First-principles data

rhodium monoarsenide [Pnma, #62]; anisotropic Eliashberg theory in r2SCAN; superconducting transition temperature from anisotropic Eliashberg theory with the r2SCAN functional 0.8 K [experimental value: superconducting temperature = 0.58 K (B31)]
ZrReTc [Imma]; anisotropic Eliashberg theory in r2SCAN; superconducting transition temperature from anisotropic Eliashberg theory with the r2SCAN functional 17.9 K
TlSe [R-3m]; anisotropic Eliashberg theory in r2SCAN; superconducting transition temperature from anisotropic Eliashberg theory with the r2SCAN functional 0.2 K
Rh2Ru2ScY [Imm2, #44]; anisotropic Eliashberg theory in r2SCAN; superconducting transition temperature from anisotropic Eliashberg theory with the r2SCAN functional 2.8 K
scandium digermanide [Cmcm, #63]; anisotropic Eliashberg theory in r2SCAN; superconducting transition temperature from anisotropic Eliashberg theory with the r2SCAN functional 1.3 K [experimental value: superconducting temperature = 1.3 K]
ZnTc2Hf3 [P-3m1, #164]; anisotropic Eliashberg theory in r2SCAN; superconducting transition temperature from anisotropic Eliashberg theory with the r2SCAN functional 0.0 K
Y2C2HCl [Cm, #8]; anisotropic Eliashberg theory in r2SCAN; superconducting transition temperature from anisotropic Eliashberg theory with the r2SCAN functional 9.6 K
Nb4TiZr [P-3m1, #164]; anisotropic Eliashberg theory in r2SCAN; superconducting transition temperature from anisotropic Eliashberg theory with the r2SCAN functional 14.2 K
La2CH [R-3m, #166]; anisotropic Eliashberg theory in r2SCAN; superconducting transition temperature from anisotropic Eliashberg theory with the r2SCAN functional 0.9 K
RhLuNaH6 [F-43m, #216]; anisotropic Eliashberg theory in r2SCAN; superconducting transition temperature from anisotropic Eliashberg theory with the r2SCAN functional 0.6 K
Au2SrSi2 [I4/mmm, #139]; anisotropic Eliashberg theory in r2SCAN; superconducting transition temperature from anisotropic Eliashberg theory with the r2SCAN functional 0.8 K
Be5Rh [F-43m, #216]; anisotropic Eliashberg theory in r2SCAN; superconducting transition temperature from anisotropic Eliashberg theory with the r2SCAN functional 1.9 K
CdCuLa [P-62m, #189]; anisotropic Eliashberg theory in r2SCAN; superconducting transition temperature from anisotropic Eliashberg theory with the r2SCAN functional 2.8 K
AlY2Si3 [Imm2, #44]; anisotropic Eliashberg theory in r2SCAN; superconducting transition temperature from anisotropic Eliashberg theory with the r2SCAN functional 1.7 K
Tc2TiZr2 [I4/mmm, #139]; anisotropic Eliashberg theory in r2SCAN; superconducting transition temperature from anisotropic Eliashberg theory with the r2SCAN functional 20.8 K
Th3ScPb3Bi [R3m]; anisotropic Eliashberg theory in r2SCAN; superconducting transition temperature from anisotropic Eliashberg theory with the r2SCAN functional 0.0 K
TlCu2Sc [Fm-3m, #225]; anisotropic Eliashberg theory in r2SCAN; superconducting transition temperature from anisotropic Eliashberg theory with the r2SCAN functional 0.0 K
InTi2C MAX phase; anisotropic Eliashberg theory in r2SCAN; superconducting transition temperature from anisotropic Eliashberg theory with the r2SCAN functional 0.0 K [experimental value: superconducting temperature = 3.1 K]
rock salt hafnium(III) nitride [Fm-3m, #225]; anisotropic Eliashberg theory in r2SCAN; superconducting transition temperature from anisotropic Eliashberg theory with the r2SCAN functional 13.8 K [experimental value: superconducting temperature = 6.6 K (cubic, powder)]
PbPt4Sb7 [R3, #146]; anisotropic Eliashberg theory in r2SCAN; superconducting transition temperature from anisotropic Eliashberg theory with the r2SCAN functional 0.0 K
Sn3Ba [P63/mmc, #194]; anisotropic Eliashberg theory in r2SCAN; superconducting transition temperature from anisotropic Eliashberg theory with the r2SCAN functional 2.8 K
Pd2NaH2 [I4/mmm, #139]; anisotropic Eliashberg theory in r2SCAN; superconducting transition temperature from anisotropic Eliashberg theory with the r2SCAN functional 19.3 K
ZrYN2 [I41/amd, #141]; anisotropic Eliashberg theory in r2SCAN; superconducting transition temperature from anisotropic Eliashberg theory with the r2SCAN functional 6.7 K
Nb4RbO5F [P4/mmm, #123]; anisotropic Eliashberg theory in r2SCAN; superconducting transition temperature from anisotropic Eliashberg theory with the r2SCAN functional 0.0 K
BaCu2 [P6/mmm]; anisotropic Eliashberg theory in r2SCAN; superconducting transition temperature from anisotropic Eliashberg theory with the r2SCAN functional 0.0 K
ZnPtGe [P42/mmc, #131]; anisotropic Eliashberg theory in r2SCAN; superconducting transition temperature from anisotropic Eliashberg theory with the r2SCAN functional 3.2 K
Pd3Li2H3 [I4/mmm, #139]; anisotropic Eliashberg theory in r2SCAN; superconducting transition temperature from anisotropic Eliashberg theory with the r2SCAN functional 6.3 K
Lu2NiPd [P4/mmm]; anisotropic Eliashberg theory in r2SCAN; superconducting transition temperature from anisotropic Eliashberg theory with the r2SCAN functional 0.0 K
Sn4LiSe8 [F-43m, #216]; anisotropic Eliashberg theory in r2SCAN; superconducting transition temperature from anisotropic Eliashberg theory with the r2SCAN functional 0.6 K
LiAu8 [I4/mmm]; anisotropic Eliashberg theory in r2SCAN; superconducting transition temperature from anisotropic Eliashberg theory with the r2SCAN functional 0.0 K
ErNb4C5 [I4/m]; anisotropic Eliashberg theory in r2SCAN; superconducting transition temperature from anisotropic Eliashberg theory with the r2SCAN functional 12.6 K
In2Rh3Se2 [R-3m, #166]; anisotropic Eliashberg theory in r2SCAN; superconducting transition temperature from anisotropic Eliashberg theory with the r2SCAN functional 1.1 K